First-principles data

PbBa (space group Cmcm), (001)-plane biaxial strain: -1.6%
functional: GGA-PBEsol
remark: doubtful
electronic density of states near the Fermi level (within about 0.2 eV): 0.419 states/eV per atom

GaAuLi2 (space group F-43m)
functional: PET-OMAD-S (machine-learned potential)
remark: without LO-TO splitting
highest phonon wavenumber at q = 0 (without LO–TO splitting): 399 1/cm

wurtzite aluminium antimonide (space group P63mc)
functional: PBE+D3(BJ)
volume per atom: 29.3 Å^3/atom
observed: AlSb (F-43m): volume 28.86 Å³/atom (diffraction)

LiHF2 (lithium hydrogen fluoride) (space group R-3m)
functional: GGA-PBEsol
calculated E_gap: 8.12 eV

β-NaFeO2-type magnesium silicon nitride
functional: HSE06@PBE
calculated E_gap: 5.35 eV
observed: band gap 5.6 eV (wurtzite-type superstructure, orthorhombic, powder, X-ray absorption and emission spectroscopy)

Na4SiCO6 (space group C2)
functional: MACE-MPA-0 (machine-learned potential)
ΔHf: -2.02 eV/atom

ordered Mg2Sn0.5Si0.5O4 (space group F-43m)
functional: optB88-vdW
volume per atom: 10.8 Å^3/atom

Zr2MgPbO6 (space group P4/mmm)
functional: GGA-PBEsol
ΔHf: -2.55 eV/atom

GaN (gallium mononitride) (space group P63/mmc)
functional: LDA
volume per atom: 14.7 Å^3/atom
observed: GaN (P63mc): volume 11.52 Å³/atom (diffraction)

R8 elemental silicon (space group R-3), under uniaxial strain of -1% in the [0001] direction
functional: GGA-PBE
lowest zone-center optical phonon frequency (negative if imaginary): 129.9 1/cm

NiPtCoW (space group Pmmm)
functional: GGA-PBEsol
volume per atom: 12.7 Å^3/atom

VHfO4 (space group Pmn21)
functional: revTPSS
remark: doubtful: it includes the strain energy of another functional's geometry
E − E(I-4m2): -10.67 meV per atom

InAl2As3 (space group P3m1)
functional: GGA-PBE
ΘD (elastic): 317.4 K

MgHgO2 (space group Amm2)
functional: MACE-MPA-0 (machine-learned potential)
GH: 32.51 GPa
Hill-averaged Young's modulus: 86.74 GPa

ordered Si0.5Sn0.5 (space group F-43m)
functional: GFN1-xTB (tight binding)
volume per atom: 27.4 Å^3/atom

SnInLi2 (space group Fm-3m), under 6 GPa
functional: GGA-PBEsol
calculated E_gap: 0.00 eV